{"compound": "Hf4S4TeSe3", "space_group": "P1", "method": "PBE+D3(BJ)", "remark": "doubtful: it relaxed to a cell whose proportions differ from the given one's by over 8%", "theoretical E_gap [eV]": 0.25}
{"compound": "monoclinic ordered GeS0.5Se0.5", "space_group": "P21/m, #11", "system": "two-dimensional crystal, 4-layer slab", "method": "HSE06@PBE", "theoretical E_gap [eV]": 1.65, "experiment": "bulk GeS0.5Se0.5 (alloy, Pnma): band gap = 1.38 eV (polarised absorption and photoreflectance)"}
{"compound": "BaPbO3", "space_group": "Imma", "method": "MS2", "remark": "doubtful: the gap is so narrow that the bands may be crossed or inverted", "theoretical E_gap [eV]": 0.10}
{"compound": "KHg2", "space_group": "Imma", "method": "r2SCAN+SOC", "theoretical E_gap [eV]": 0.00, "experiment": "band gap = 0 eV (a metal, no gap)"}
{"compound": "(100) orthorhombic AlGaInSb3 surface", "space_group": "Imm2, #44", "system": "d_slab = 6.6 Å", "method": "PBE+D3", "theoretical E_gap [eV]": 0.00}
{"compound": "(100) tetragonal LaNbO8Si2 surface", "space_group": "I-4m2, #119", "system": "d_slab = 10.3 Å", "method": "r2SCAN", "theoretical E_gap [eV]": 2.78}
{"compound": "orthorhombic AlGa2Sb3", "space_group": "Imm2, #44", "method": "PBE0@PBE", "theoretical E_gap [eV]": 1.78}
{"compound": "(001) tetragonal plumbous fluoride surface", "space_group": "P41212, #92", "system": "d_slab = 10.0 Å", "method": "r2SCAN", "theoretical E_gap [eV]": 4.45, "experiment": "bulk PbF2 (phase not stated): band gap = 5.8 eV (300 K)"}
{"compound": "CoPtAgAl", "space_group": "F-43m", "system": "(110) surface, 8.6 Å film", "method": "PBEsol", "theoretical E_gap [eV]": 0.00}
{"compound": "triclinic As3Ga4In2P3", "space_group": "P1, #1", "method": "HSE06@PBE", "theoretical E_gap [eV]": 1.43}
{"compound": "alpha-cristobalite-like CO2", "space_group": "P41212", "system": "(100) surface, 4.1 Å film", "method": "HSE06@PBE", "theoretical E_gap [eV]": 6.93}
{"compound": "InAl2P2As", "space_group": "Imm2", "system": "(100) surface, 4.0 Å film", "method": "PBEsol", "theoretical E_gap [eV]": 1.93}
{"compound": "(10-10) wurtzite zinc telluride surface", "system": "d_slab = 3.7 Å", "method": "HSE06@PBE", "theoretical E_gap [eV]": 3.06, "experiment": "ZnTe (P63mc): band gap = 2.3 eV (nanostructure, micro-photoluminescence of single nanowires at room temperature)"}
{"compound": "cubic diamond (carbon)", "system": "(110) surface plane, 18.9-Å-thick slab passivated with hydrogen", "method": "r2SCAN+D3(BJ)-ATM", "theoretical E_gap [eV]": 2.36, "experiment": "bulk C (diamond II, Fd-3m): band gap = 5.47 eV"}
{"compound": "monoclinic Bi3SbTe6", "space_group": "Pm, #6", "system": "two-dimensional crystal, 1L nanosheet", "method": "HSE06@PBE", "theoretical E_gap [eV]": 1.36}
{"compound": "hafnium(IV) oxide", "system": "(001) thin film, thickness: approx. 8 Å", "method": "PBEsol", "theoretical E_gap [eV]": 3.19}